When NbS2Cl2 (space group #12) is calculated with HSE06+D3, the volume is 20.6 Å³/atom. Measurements on it find a volume of 21.75 Å³/atom (diffraction).